First-principles data

[DFT (PBE)] c-BP(1 1 0), 11.2 Å film: ionization potential = 5.54 eV
[DFT (PBE)] Ca2NH in P-3m1, (11-20) surface, 3.5 Å film: ionization potential = 1.54 eV
[HSE06@PBE] trigonal Ba₂OS(112̄0) in P3m1, 4.6 Å film: ionization potential = 4.52 eV
[DFT (PBEsol)] tetragonal TiHfSr₂O₆(1 0 0) in I4/m, 8.4 Å film: ionization potential = 6.16 eV
[DFT (PBEsol)] Pb3HgSeTe3 in Amm2, (010) surface, 6.1 Å film: ionization potential = 4.53 eV
[DFT (PBEsol)] rhombohedral SnPbSTe(112̄0) in R3m, 6.5 Å film: ionization potential = 4.41 eV
[DFT (PBE)] monoclinic MoMnO₄(0 0 1) in P2/c, 4.7 Å film (remark: not the ground state): ionization potential = 4.99 eV
[DFT (PBE)] trigonal HfSSe in P3m1, 2D form, 2 layers (remark: doubtful): ionization potential = 5.86 eV
[HSE06 hybrid DFT] ZrSnN2Cl2, sheet: ionization potential = 7.81 eV
[DFT (PBEsol)] SrCu2S2 in I4/mmm, (100) surface, 11.2 Å film: ionization potential = 3.83 eV
[rev-vdW-DF2] HfTiS2Se2 in Pm, sheet, 2 layers (remark: doubtful): ionization potential = 5.82 eV
[PBE+D3] AlAs(1 1 0), 6.0 Å film: ionization potential = 5.23 eV [measured: AlAs (F-43m): ionisation energy 6 eV]
[HSE06@PBE] orthorhombic Ta₂O₅(0 1 0) in Cmmm, 19.7 Å film: ionization potential = 6.85 eV
[DFT (PBEsol)] trigonal PdNa₂C₂(112̄0) in P3̄m1, 8.9 Å film: ionization potential = 3.75 eV
[MS2] rhombohedral PbSiAsSb in R3m, 2D form, 1 layer (remark: doubtful): ionization potential = 5.05 eV
[DFT (PBE)] sinoite (Si₂N₂O), (1 1 0) surface plane, 4.7 Å film: ionization potential = 6.76 eV
[rev-vdW-DF2] α-MoTe₂, 2D form, 2 layers: ionization potential = 4.93 eV [measured: MoTe2 (P63/mmc): ionisation energy 4.9 eV ((0001) face, photoemission)]
[HSE06 hybrid DFT] tetragonal TeO₂(0 0 1) in P4₃2₁2, 11.2 Å film: ionization potential = 6.82 eV
[HSE06 hybrid DFT] trigonal InCuTe₂(112̄0) in P3m1, 8.8 Å film: ionization potential = 5.10 eV
[r2SCAN meta-GGA] rhombohedral Al₂CS(112̄0) in R3m, 10.4 Å film: ionization potential = 4.82 eV
[DFT (PBEsol)] trigonal Cu₂CaSrSb₂(112̄0) in P3̄m1, 4.5 Å film: ionization potential = 4.01 eV
[DFT-LDA] HfNCl, Zr-on-Hf substitution (ZrHf) in a sheet, 1 in 8: ionization potential = 6.96 eV
[DFT-LDA] B1 AgCl(0 0 1), 16.8 Å film: ionization potential = 5.85 eV [measured: AgCl (Fm-3m): ionisation energy 7.55 eV (UPS)]
[DFT (PBE)] ZrTiS4 in P21/m, (010) surface, 7.3 Å film: ionization potential = 6.07 eV
[DFT (PBE)] trigonal Pb₃C₂Ge(112̄0) in P3m1, 6.0 Å film: ionization potential = 3.72 eV
[HSE06@PBE] GaP(1 1 0), 7.8 Å film: ionization potential = 5.82 eV [measured: ionisation energy 6.01 eV ((110) face)]
[HSE06@PBE] Sn4SeS7 in P3m1, sheet, 2 layers (remark: doubtful): ionization potential = 6.96 eV
[PBE+D3(BJ)] GaAs(1 1 0), 8.0 Å film: ionization potential = 4.91 eV [measured: ionisation energy 5.56 eV (single crystal, (110) face, cleaved surface, photoelectric yield)]
[DFT (PBEsol)] GaInAsSb in P3m1, (11-20) surface, 6.6 Å film: ionization potential = 4.97 eV
[DFT (PBEsol)] trigonal Al₂InBP₄(112̄0) in P3m1, 7.5 Å film: ionization potential = 5.32 eV
[HSE06@PBE] SnPtTeSSe2, sheet (remark: doubtful): ionization potential = 5.82 eV
[DFT (PBEsol)] orthorhombic Ge₃Si(0 1 0) in Imm2, 6.5 Å film, hydrogen-capped: ionization potential = 4.48 eV